{"compound": "SrCuSF", "space_group": "P4/nmm, no. 129", "experimental value": "band gap = 3.1 eV", "method": "HSE", "computed smallest direct gap [eV]": 2.804}
{"compound": "NiWO4", "space_group": "P2/c, no. 13", "experimental value": "ordered moment = 2.25 μB (single crystal, for Ni, single-crystal neutron diffraction)", "method": "vdW-DF-cx", "remark": "not the ground state", "largest spin moment on one atom [μB]": 1.533}
{"compound": "VAl5 (10-10)", "space_group": "P6_322, no. 182", "system": "4.2 Å thick film", "method": "r2SCAN+D3(BJ)", "net magnetic moment [μB per atom]": 0.45}
{"compound": "Ti4Pt4Ge3Si", "space_group": "Cm, no. 8", "system": "neutral antisite Pt on the Ge sublattice (site 1 of 3), supercell of 36 atoms", "method": "r²SCAN", "largest spin moment on one atom [μB]": 0.251}
{"compound": "Ba2ZrTiO6", "space_group": "Fm-3m, no. 225", "system": "La on the Zr site, 1-in-4 replacement", "method": "GGA-PBEsol", "lattice constant a [Å]": 8.237, "mean distance from the doped site to its 6 nearest neighbours [Å]": 2.261, "change in volume per atom [%]": 3.521}
{"compound": "AuSbS2 (100)", "space_group": "P-1, no. 2", "system": "10.7 Å thick film", "method": "GGA-PBEsol", "surface energy [J/m²]": 0.22}
{"compound": "In3Ga2As4Sb", "space_group": "Cm", "system": "(010) surface, 6.4 Å film", "method": "GGA-PBEsol", "surface energy [J/m²]": 0.58}
{"compound": "Ti5WGe2Si2", "space_group": "Cmmm, no. 65", "method": "r²SCAN", "volume [Å³ per atom]": 15.3}
{"compound": "LaCuPdSb2", "space_group": "Cmme, no. 67", "method": "r²SCAN", "density of states within about 0.4 eV of the Fermi level [states/eV per atom]": 0.395}
{"compound": "Hf2NiAsP (10-10)", "space_group": "P6_3/mmc, no. 194", "system": "6.5 Å thick film", "method": "GGA-PBEsol", "density of states within about 0.2 eV of the Fermi level [states/eV per atom]": 0.361}
{"compound": "Pt4SSe6Te", "space_group": "P1, no. 1", "system": "As on the S site, 1-in-4 replacement", "method": "HSE12", "density of states within about 0.4 eV of the Fermi level [states/eV per atom]": 0.081}
{"compound": "TiAl3-type Pd3In", "space_group": "I4/mmm", "system": "Rh substituting for Pd (site 2 of 2), 1 in 24", "method": "HSE", "remark": "doubtful: it includes the strain energy of another functional's geometry", "substitution energy [eV]": 0.94}
{"compound": "MnB", "space_group": "Cmcm", "system": "Zr substituting for Mn, 1 in 12", "method": "SevenNet-0 (machine-learned potential)", "substitution energy [eV]": -0.10}
{"compound": "LiYS2", "space_group": "I41/amd", "system": "neutral O interstitial, 32-atom cell, from the pure elements", "method": "r²SCAN", "formation energy [eV]": -0.97}
{"compound": "K2NbRuO6", "space_group": "Fm-3m, no. 225", "system": "neutral interstitial C, supercell of 30 atoms", "method": "HSE12s", "density of states within about 0.4 eV of the Fermi level [states/eV per atom]": 0.237}
{"compound": "SnZrBr6", "space_group": "C2/m, no. 12", "method": "GLLB-SC", "remark": "doubtful", "hole mass (harmonic mean over directions) [m_e]": 0.489}
{"compound": "MoIr3Al2 (110)", "space_group": "P4/mmm, no. 123", "system": "10.2 Å thick film", "method": "HSE", "computed band gap [eV]": 0.00}
{"compound": "Ca2Pd3GaGe4", "space_group": "P-4m2, no. 115", "system": "Li on the Ga site, 1-in-4 replacement", "method": "r²SCAN", "lattice constant a [Å]": 4.214, "lattice constant c [Å]": 10.64, "mean distance from the doped site to its 4 nearest neighbours [Å]": 2.567, "change in volume per atom [%]": 0.174}
{"compound": "Ti3AgS6", "space_group": "R-3, no. 148", "method": "BEEF-vdW", "remark": "doubtful: it includes the strain energy of another functional's geometry", "formation energy [eV per atom]": -1.20}
{"compound": "LiCu2TaS4", "space_group": "P-42m, no. 111", "method": "GGA-PBEsol", "shear modulus (Hill average) [GPa]": 14.81, "Young's modulus (Hill average) [GPa]": 37.51, "elastic constant C11 [GPa]": 92.74, "elastic constant C12 [GPa]": 12.82, "elastic constant C13 [GPa]": 3.95, "elastic constant C33 [GPa]": 38.12}
{"compound": "B6As5Sb", "space_group": "Pm", "system": "neutral B vacancy (site 5 of 6), 48-atom cell", "method": "HSE", "computed widest gap near the Fermi level [eV]": 0.698, "computed gap between filled and empty levels [eV]": 0.000}
{"compound": "HfTi3Bi2P2", "space_group": "P3m1", "system": "(11-20) surface, 9.2 Å film", "method": "r2SCAN+D3(BJ)+SOC", "work function [eV]": 4.17}
{"compound": "ordered Ba0.5Sr0.25Ca0.25", "space_group": "F-43m, no. 216", "system": "Zr on the Ca site, 1-in-8 replacement", "method": "vdW-DF3-opt2", "remark": "doubtful: it includes the strain energy of another functional's geometry", "substitution energy [eV]": 2.12}
{"compound": "LaAu3As2", "space_group": "P-1, no. 2", "method": "HSEsol", "density of states within about 0.4 eV of the Fermi level [states/eV per atom]": 0.117}